Calculated properties

[r²SCAN] Pd2CuSn (space group I4/mmm), -4.5% biaxial strain in the (010) plane, other dimensions held: density of states within about 0.2 eV of the Fermi level = 0.340 states/eV per atom, mean Fermi velocity = 8.935 10⁵ m/s, energy relative to the unstrained cell = 76.00 meV/atom, mean in-plane stress, positive in tension = -20.05 GPa
[r²SCAN] monoclinic CaNb2O6 (space group C2/m): static dielectric constant = 15; vs experiment: CaNb2O6 (Pbcn): static permittivity 22.8 (298 K, component 11, at 5-500 kHz)
[GGA-PBEsol] tetragonal Rb2AuBr (space group P4/mmm): elastic constant C13 = 9.24 GPa, elastic constant C33 = 32.64 GPa, elastic constant C44 = 9.50 GPa, Poisson's ratio (Hill average) = 0.248, longitudinal speed of sound in a polycrystal = 2.313 km/s, transverse speed of sound in a polycrystal = 1.339 km/s
[LDA] InGaTe2 (space group R-3m): density of states within about 0.2 eV of the Fermi level = 0.407 states/eV per atom, mean Fermi velocity = 9.692 10⁵ m/s
[r²SCAN] orthorhombic Y2AlSi2 (space group Immm) (remark: without LO-TO splitting): highest zone-center phonon = 364 cm⁻¹
[GGA-PBEsol] cubic ScMnFe4 (space group F-43m): magnetic moment = 1.6 μB per atom
[MACE-MPA-0 (machine-learned potential)] orthorhombic LaNi3Ag2 (space group Cmmm): lowest optical phonon at the zone centre (negative if imaginary) = 49.84 cm⁻¹
[BEEF-vdW] tetragonal K2BeO2 (space group I4/mmm): volume = 19 Å³ per atom
[TM] tetragonal Ti5TaIr2 (space group P-4m2): volume = 16 Å³ per atom
[r²SCAN] monoclinic ZnHgSe2 (space group Cm): formation energy = -0.5 eV per atom
[GGA-PBEsol] rhombohedral Zr2CO (space group R3m): lowest optical phonon at the zone centre (negative if imaginary) = 169.6 cm⁻¹, resistivity from phonons at 300 K (in the basal plane) = 22.75 μΩ cm, resistivity from phonons at 300 K (along c) = 57.36 μΩ cm, electron-phonon coupling constant λ = 0.237, electrons' mean free path at 300 K = 12.31 nm
[AM05] cubic AlSb (space group Pa-3): volume = 27 Å³ per atom; vs experiment: AlSb (F-43m): volume 28.86 Å³/atom (diffraction)
[GGA-PBEsol] InGeGaTe3 (space group I4mm), +1% biaxial strain in the (100) plane (remark: without LO-TO splitting): highest zone-center phonon = 141 cm⁻¹
[PBEsol+D3(BJ)] rhombohedral KAsTe2 (space group R3m): hole mass (harmonic mean over directions) = 0.723 m_e
[DD-RSH-CAM] Ba2ScO3Cl (space group P4/nmm): calculated smallest direct gap = 6.699 eV
[GGA-PBEsol] tetragonal AuCu2Zn (space group I-4m2): formation energy = -0.1 eV per atom